Ni₃Fe (space group R3̄m), ε_biax = +1% in the (112̄0) plane, all other strains zero
functional: LDA
density of states within about 0.2 eV of the Fermi level: 1.196 states/eV per atom
mean Fermi velocity: 2.728 10⁵ m/s
spin polarisation near the Fermi level: -71.65 %
largest spin moment on one atom: 2.621 μB
experiment: unstrained Ni3Fe (phase not stated): ordered moment = 2.91 μB (for Fe)

rhombohedral boron subnitride B₁₃N₂
functional: LDA
density of states within about 0.4 eV of the Fermi level: 0.180 states/eV per atom

MoO₃ (space group Cmcm)
functional: r²SCAN+rVV10
volume: 12 Å³/atom
experiment: MoO3 (Pnma): volume = 12.68 Å³/atom (293 K, diffraction)

YCdInO₄ (space group R3m)
functional: SevenNet-0 (machine-learned potential)
bulk modulus: 112 GPa

ferroelectric orthorhombic ZrO₂
functional: RPBE
bulk modulus: 143 GPa
experiment: ZrO2 (P21/c): bulk modulus = 159 GPa (powder, 298 K, synchrotron X-ray diffraction under hydrostatic pressure)

ordered Ga₂.₅Al₂.₅C₃N (space group P3m1)
functional: PBEsol
lattice constant a: 3.306 Å
lattice constant c: 22.25 Å
density: 4.602 g/cm³
mean distance to the nearest neighbour: 1.946 Å
shortest distance from C to its first shell of neighbours: 1.889 Å
longest distance from C to its first shell of neighbours: 2.228 Å

AlB₃N₄ (space group P6̄m2)
functional: PBEsol
remark: doubtful: it includes the strain energy of another functional's geometry
energy of formation: -0.6 eV/atom

ordered Sc₀.₂₅In₀.₂₅Al₀.₅N (space group P4̄2m)
functional: r²SCANh
theoretical band gap: 3.5 eV

Rb₂WCl₆ (space group Fm3̄m), at 1.5 GPa
functional: PBE
lattice constant a: 9.870 Å
density: 3.920 g/cm³
mean distance to the nearest neighbour: 2.625 Å
shortest distance from Cl to its first shell of neighbours: 2.378 Å
longest distance from Cl to its first shell of neighbours: 2.378 Å
change in volume: -9.402 %
experiment: Rb2WCl6 (Fm-3m) at ambient pressure: a = 10.02 Å (synchrotron powder X-ray diffraction)

NaAuTe (space group P4/nmm)
functional: PBE
density: 7.439 g/cm³
mean distance to the nearest neighbour: 3.023 Å
lattice constant a: 4.617 Å
lattice constant c: 7.280 Å
mean distance from the Au site to its 4 nearest neighbours: 2.926 Å

cubic RbMgF₃
functional: LDA+U
theoretical band gap: 7.5 eV

Mo2Se3Te (space group P3m1), -1% biaxial strain in the (0001) plane
functional: PBE+D3(BJ)
remark: without LO-TO splitting
top optical phonon: 346 cm-1